Sm-type Li | GGA-PBEsol | a-axis length 3.079 Å | cell length c 22.38 Å; vs experiment: a = 3.101, c = 22.765 Å (9-layer polytype, polycrystal, 20 K, neutron powder diffraction by Berliner et al.)